First-principles data

CGe3PbSi3 (Amm2) by DFT (r2SCAN) => atomic volume 19.3 A^3/atom
AuCuO2 (R-3m) by DFT (r2SCAN) => atomic volume 14.2 A^3/atom
Ag3As11 (Cm) by PET-OMat-S (machine-learned potential) => atomic volume 25.8 A^3/atom
LiScTe2 (R3m) by PET-OMAD-S+D3(BJ) (machine-learned potential) => atomic volume 26.1 A^3/atom
Si2Ta2V (P4/mbm) by DFT-LDA => atomic volume 14.4 A^3/atom
cesium sodium indium chloride (Cs2NaInCl6) (Fm-3m) by B1WC => atomic volume 28.9 A^3/atom
TaNi (P4/mmm) by DFT-LDA => atomic volume 13.5 A^3/atom
NbTa2Mo5 (I4/mmm) by DFT (PBEsol) => atomic volume 16.1 A^3/atom
Br4Cl2Cs3Rb3 (C2) by hybrid DFT (HSE06) => atomic volume 44.0 A^3/atom
ZnInGaSe4 (I-4) by DFT (r2SCAN) => atomic volume 25.7 A^3/atom
Al5TiY4 (P4/mmm) by PET-OMat-S (machine-learned potential) => atomic volume 21.9 A^3/atom
AgBrCl (P2_1/m), +2% uniaxial strain along [010] by r2SCAN+D3(BJ) => atomic volume 25.8 A^3/atom
BaAg2SnO4 (I222) by HISS => atomic volume 16.5 A^3/atom
LiTi2IO6 (R3) by DFT (r2SCAN) => atomic volume 11.2 A^3/atom
Ca3O8Sn2Sr (Pm) by rigid-ion Morse (force field) => atomic volume 13.6 A^3/atom
Ru2Cu3 (I4/mmm) by hybrid DFT (HSE06) => atomic volume 12.6 A^3/atom
zinc sulfide (ZnS) (P6_3mc) by PET-OMAD-S (machine-learned potential) => atomic volume 19.2 A^3/atom [experimental value: volume 19.78 Å³/atom (16-layer polytype, diffraction)]
lead diselenide (PbSe2) (I4/mcm) by DFT-LDA => atomic volume 25.9 A^3/atom
Cs4ORb2Te2 (C2/m) by DFT (r2SCAN) => atomic volume 41.2 A^3/atom
BaCa2S3 (Immm) by DFT (PBEsol) => atomic volume 25.6 A^3/atom
PbBiO2F (P21/m), +1.5% uniaxial strain along [001] by DFT (r2SCAN) => atomic volume 18.3 A^3/atom
AlGaIn2P2Sb2 (Pm) by PET-OMat-S (machine-learned potential) => atomic volume 28.0 A^3/atom
AuGaZr (C2/m) by hybrid DFT (HSE06) => atomic volume 18.3 A^3/atom
barium zincate (BaZnO2) (P3_121), -2% uniaxial strain along [1-100] by rigid-ion Morse (force field) => atomic volume 17.0 A^3/atom [experimental value: unstrained BaZnO2 (P3121): volume 16.84 Å³/atom (diffraction)]
ReTiB2 (Amm2) by SOGGA11 => atomic volume 10.4 A^3/atom
IrNb3Pt2 (P4/mmm) by DFT (PBEsol) => atomic volume 15.8 A^3/atom
1T-palladium diselenide (P-3m1) by PET-OMat-S (machine-learned potential) => atomic volume 20.7 A^3/atom [experimental value: PdSe2 (Pbca): volume 21.20 Å³/atom (diffraction)]
Pd2W (Immm) by hybrid DFT (HSE06) => atomic volume 14.7 A^3/atom
GaS4Sb3Te2 (Cm) by DFT (r2SCAN) => atomic volume 34.2 A^3/atom
BInNiRh2 (P4/mmm) by MACE-MPA-0 (machine-learned potential) => atomic volume 13.4 A^3/atom
Al3As2P (Cmc2_1) by GFN1-xTB (tight binding) => atomic volume 21.5 A^3/atom
Ba2Bi3 (Immm), +2% biaxial strain in the (001) plane by MACE-MPA-0 (machine-learned potential) => atomic volume 40.9 A^3/atom [experimental value: unstrained Ba2Bi3 (Immm): volume 38.43 Å³/atom (293 K, diffraction)]